First-principles data

Crystal; Symmetry; Case; Theory; Remark; Result; expt.
indium tungsten oxide (In6WO12); R-3; -; mBJ; doubtful; mean electron effective mass 2.77 electron masses; -
BiSbOS2; Cmc21; -; r²SCAN; -; volume 22 Å³ per atom; -
Au3Sc3S3Te2Se; Cm; -; r²SCAN; -; calculated band gap 0.5 eV; -
MoGe2; P6222; -; LDA; -; formation energy -0.2 eV per atom; -
lanthanum yttrium gold germanide (La3YAu4Ge4); C2/m; -; r²SCAN; -; formation energy -1.0 eV per atom; -
CaRhO6Br; P312; +1.2% biaxial strain in the (0001) plane; M11-L; -; calculated smallest direct gap 1.930 eV; -
MgCdCoAs2O8; P1; -; r²SCAN; -; largest spin moment on one atom 2.691 μB; -
BaInAlF6; P312; -; PBEsol; without LO-TO splitting; highest zone-center phonon frequency 541 cm⁻¹; -
Sc5Ru4Ga; P4/mmm; -; r²SCAN; -; formation energy -0.6 eV per atom; -
YBO2Se; Cmc2_1; -; SG4; -; "shear modulus (Hill average) 18.47 GPa; Young's modulus (Hill average) 49.88 GPa; Poisson's ratio (Hill average) 0.350; longitudinal speed of sound in a polycrystal 4.679 km/s; transverse speed of sound in a polycrystal 2.246 km/s"; -
copper indium gallium oxide (Cu2InGaO4); R-3m; -; r²SCAN; -; "shear modulus (Hill average) 46.78 GPa; Young's modulus (Hill average) 127.3 GPa; elastic constant C11 200.3 GPa; elastic constant C12 92.53 GPa; elastic constant C13 111.1 GPa"; -
C3H3N7O3; P-1; -; r2SCAN+D4; -; calculated smallest direct gap 3.346 eV; -
HfVSe2Te2; Cm; -; MS-PBEl; -; "spin polarisation near the Fermi level 48.93 %; largest spin moment on one atom 1.612 μB"; -
chromium nitride (Cr4N); Pm-3m; -; SevenNet-0 (machine-learned potential); -; "shear modulus (Hill average) 72.39 GPa; Young's modulus (Hill average) 203.2 GPa; elastic constant C11 500.9 GPa; elastic constant C12 275.4 GPa; elastic constant C44 53.41 GPa; Poisson's ratio (Hill average) 0.403"; -
ZrPt2S2Se4; P-3m1; -; HSE06+D3(BJ); -; calculated smallest direct gap 0.843 eV; -
NiAs-type ScTe; P63/mmc; -; LDA; -; "reflectance at 589 nm 31.75 %; refractive index at 589 nm 2.257; extinction coefficient at 589 nm 1.618; refractive index at 193 nm 1.740; extinction coefficient at 193 nm 2.312"; -
rhenium gallium carbide (Re2GaC); P6_3/mmc; external pressure of 2.5 GPa; r²SCAN; -; change in volume -0.880 %; -
V-Zn compound V8Zn; I4/mmm; -0.5% uniaxial strain parallel to [100]; r²SCAN; -; "lattice constant c 3.085 Å; density 6.519 g/cm³; mean distance to the nearest neighbour 2.560 Å; shortest distance from Zn to its first shell of neighbours 2.631 Å; longest distance from Zn to its first shell of neighbours 3.085 Å; mean transverse strain 0.268 %"; -
magnesium copper oxide (Mg3CuO4); R-3m; -; r²SCAN; -; net magnetic moment 0.1 μB per atom; -
La6AsP4Bi; C2/m; -; HSE06; -; calculated band gap 0.0 eV; -
PbZrP2O8; C2/m; -; r²SCAN; -; formation energy -2.7 eV per atom; -
Li6AsSb; P-6m2; -; WC; -; calculated band gap 0.4 eV; -
C8H9ClN2O3; P-1; -; HSE03+SOC; -; calculated band gap 4.1 eV; -
calcium nickel oxide (CaNi3O4); Pm-3n; -; SCAN; -; density of states within about 0.4 eV of the Fermi level 0.249 states/eV per atom; -
Mg-La-In compound Mg2La3In; Cmmm; -; PBEsol; -; volume 30 Å³ per atom; -
sodium cobalt chloride (NaCoCl3); Cmc2_1; -; rev-vdW-DF2; doubtful; mean electron effective mass 3.52 electron masses; -
calcium vanadium oxide (CaV2O6); P-31m; -; CHGNet 0.3.0 (machine-learned potential); -; "elastic constant C44 20.42 GPa; Poisson's ratio (Hill average) 0.388; longitudinal speed of sound in a polycrystal 5.384 km/s; transverse speed of sound in a polycrystal 2.300 km/s; elastic Debye temperature 335.8 K"; -
AuIn2AsS2; I-4m2; -; PET-MAD-S 1.6+D3(BJ) (machine-learned potential); -; lowest optical phonon at the zone centre (negative if imaginary) -41.17 cm⁻¹; -
anatase TiO2; -; -; PBE0; -; calculated band gap 4.4 eV; band gap = 3.2 eV (anatase)
C18H8N4O2; C2/m; -; r2SCAN+D3(BJ); -; volume 10 Å³ per atom; volume = 10.04 Å³/atom (296 K, diffraction)
indium scandium nitride (In3Sc2N5); C2/m; -; GW (G0W0@HSE06); -; calculated band gap 2.4 eV; -
Ga4TeSe3; R3m; -; SevenNet-0+D3(BJ) (machine-learned potential); -; volume 26 Å³ per atom; -